Mn$_3$PtCu$_2$Sb$_3$ (P3m1, No. 156) by GGA-PBE (remark: doubtful: it includes the strain energy of another functional's geometry) => formation energy 0.0 eV per atom
PtAu (R-3m) by SevenNet-l3i5 (machine-learned potential) => volume 17 A^3/atom
In3MnFe2O9 (Cmcm) by r²SCAN => max. atomic spin moment m$_s$ 4.000 Bohr magnetons
PbSbAsO$_6$ (P312, No. 149), +1% biaxial strain in the (0001) plane by WC => calculated direct gap E$_g$,dir 2.100 eV
InAg3O2 (Cmme), at 2 GPa by r²SCAN+D3(BJ) => D(E) averaged from about 0.4 eV below to about 0.4 eV above E$_F$ 0.132 states/eV per atom
BiSbTe$_3$ (R3m, No. 160) by r²SCAN0 => calculated direct gap E$_g$,dir 0.903 eV
Ta$_3$Ti$_2$C$_5$ (C2/m, No. 12), +0.75% uniaxial strain along [010] by GGA-PBEsol => volume 11 A^3/atom
MoSTe (F$\bar{4}$3m, No. 216) by PET-MAD-S 1.6 (machine-learned potential) => longitudinal wave velocity of the polycrystalline aggregate 3.273 km/s, aggregate shear-wave velocity V$_S$ 1.373 km/s, Debye temperature Θ$_D$ from the average sound velocity 163.8 K
ordered Ge$_{0.1}$Si$_{0.9}$ (R3m, No. 160), +2% uniaxial strain along [1-100], other dimensions held by GGA-PBE => hole effective mass (harmonic mean over directions) 0.199 m₀, energy relative to the unstrained structure 4.309 meV atom⁻¹, stress along the uniaxial loading direction (positive for tension) 3.350 GPa
Cr$_4$GaInC$_2$ (P$\bar{6}$m2, No. 187) by GGA-PBEsol => volume 11 A^3/atom
C14 Laves phase ThMn$_2$ by GGA-PBEsol => total magnetic moment per atom 0.9 μB/atom
3C-carborundum (F$\bar{4}$3m, No. 216), at 12 GPa by PW91 (remark: doubtful: it includes the strain energy of another functional's geometry) => enthalpy H with P63mc (form 1) taken as zero 0.560 meV atom⁻¹
ordered Ge$_{0.625}$Si$_{0.375}$ (Pmm2, No. 25) by HSE06@PBE => calculated direct gap E$_g$,dir 1.143 eV
HgZnGaP$_2$ (P2/m, No. 10) by GGA-PBE => formation energy 0.1 eV per atom
CdBe$_4$Se$_5$ (I$\bar{4}$m2, No. 119) by PET-OMat-S (machine-learned potential) => volume 19 A^3/atom
Sr$_2$ZrSnO$_6$ (P4/m, No. 83) by GGA-PBEsol => CBM effective mass 0.44 m₀
Ge$_7$C (P$\bar{4}$3m, No. 215) by PET-MAD-S 1.6 (machine-learned potential) => formation energy 0.3 eV per atom
zinc-blende InP (F-43m) by B3PW91 => calculated energy band gap 1.4 eV; vs experimental value: band gap = 1.29 eV (zinc-blende)
Co3PdPt2 (P3m1) by GGA-PBEsol => calculated energy band gap 0.0 eV
MoTe$_4$Br, ultrathin sheet, -1% uniaxial strain in its plane, at right angles to a shortest lattice vector by HSE06@PBE => E$_{vac}$ − E$_{CBM}$ 3.9 eV
Zr6VTe2 (P-62m) by GGA-PBEsol => D(E) averaged from about 0.2 eV below to about 0.2 eV above E$_F$ 0.865 states/eV per atom
Co$_3$NiSi$_4$ (R3, No. 146) by GGA-PBE => D(E) averaged from about 0.2 eV below to about 0.2 eV above E$_F$ 0.390 states/eV per atom
Fe$_3$Co$_8$Pd (P2/m, No. 10), -1% biaxial strain in the (010) plane by GGA-PBEsol => D(E) averaged from about 0.4 eV below to about 0.4 eV above E$_F$ 1.112 states/eV per atom, spin polarisation of the electronic states near the Fermi level -42.79 %, max. atomic spin moment m$_s$ 2.603 Bohr magnetons, energy relative to the unstrained structure 1.848 meV atom⁻¹, average in-plane normal stress (+ tensile, − compressive) -2.642 GPa
Ga$_2$Al$_2$N$_3$As (Cm, No. 8) by GGA-PBE => formation energy -0.5 eV per atom
nickel monoaluminide (P4/mmm, No. 123), on the lattice of TiAl by SevenNet-0 (machine-learned potential) => bulk modulus K 2 GPa; vs experimental value: unstrained NiAl (Pm-3m): bulk modulus = 158 GPa
B2 LiAg, +2% uniaxial strain along [110], other dimensions held by PET-OMat-S (machine-learned potential) => energy relative to the unstrained structure 1.282 meV atom⁻¹, stress along the uniaxial loading direction (positive for tension) 1.270 GPa
VPt2Si3 (Pmc21), +3% biaxial strain in the (001) plane, other dimensions held by DFT-LDA => D(E) averaged from about 0.4 eV below to about 0.4 eV above E$_F$ 0.362 states/eV per atom, energy relative to the unstrained structure 32.28 meV atom⁻¹, average in-plane normal stress (+ tensile, − compressive) 11.65 GPa
ordered Mg$_{0.5}$Zn$_{0.5}$O (P3m1, No. 156) by GGA-PBE => CBM effective mass 0.28 m₀
InGa$_6$As$_7$ (R3m, No. 160) by PET-MAD-S 1.6+D3(BJ) (machine-learned potential) => bulk modulus K 63 GPa
Na$_2$VMoO$_4$ (C2/m, No. 12), +1.5% biaxial strain in the (010) plane by GGA-PBEsol (remark: doubtful) => d$_{max}$ from Mo to its first coordination shell 2.111 angstrom, strain component in the direction normal to (010) -0.749 %
MnFePd$_3$Ni$_3$ (P$\bar{4}$m2, No. 115) by GGA-PBEsol => a-axis lattice constant 3.679 angstrom, c 7.404 angstrom, density 10.04 g/cm3, mean distance to the closest neighbouring atom 2.547 angstrom, distance from palladium to the closest atom in its first coordination shell 2.542 angstrom, d$_{max}$ from Pd to its first coordination shell 2.699 angstrom
TiTaCo$_8$Cu$_2$ (R3m, No. 160), -2% uniaxial strain along [0001] by GGA-PBEsol => strain averaged over the two transverse directions 0.623 %